Simulation summary

| Formula | Symmetry | Case | observed | Method | Remark | Result |
|---|---|---|---|---|---|---|
| MgGeO3 | C2/m | - | MgGeO3 (C2/c): volume = 10.88 Å³/atom (293 K, diffraction) | rigid-ion Morse (force field) | - | volume 11 A^3/atom |
| monoclinic Sn<sub>3</sub>ZrS<sub>8</sub> | C2/m | 2D sheet, 2 monolayers | - | PBE0@PBE | - | electron affinity (EA) 5.1 eV |
| CuPt-ordered Ga2AsSb | R3m | (11-20) surface, 8.3 Å film | - | DFT (PBEsol) | - | surface energy σ 0.5 J/m² |
| HfSiC2 | R3m | In substituting for Si, 14.3% In | - | LAK | doubtful | total spin moment per cell 0.313 μB; maximum atom-resolved spin moment 0.015 μB |
| monoclinic NiPtCoFe | P2/m | - | - | SevenNet-l3i5 (machine-learned potential) | - | Hill-averaged shear modulus G<sub>H</sub> 68.67 GPa; Young's modulus (Voigt–Reuss–Hill average) 184.6 GPa; isotropic Poisson ratio (VRH) 0.344 |
| monoclinic Al<sub>8</sub>Fe<sub>4</sub>Th | C2/m | neutral vacancy on the Al sublattice (10-fold site), 26-atom cell, chemical potentials of the pure elements | - | DFT (PBEsol) | doubtful: it relaxed to a cell whose proportions differ from the given one's by over 8% | ΔE<sub>f</sub> 2.7 eV |
| monoclinic Bi<sub>3</sub>SbSeTe<sub>5</sub> | Cm | (010) slab, 8.6 Å thin film | - | DFT (PBE) | - | electron affinity (EA) 4.1 eV |
| rhombohedral AlGaLa<sub>2</sub>O<sub>6</sub> | R-3 | - | - | MACE-MPA-0 (machine-learned potential) | without LO-TO splitting | highest optical phonon frequency at Γ 688 1/cm |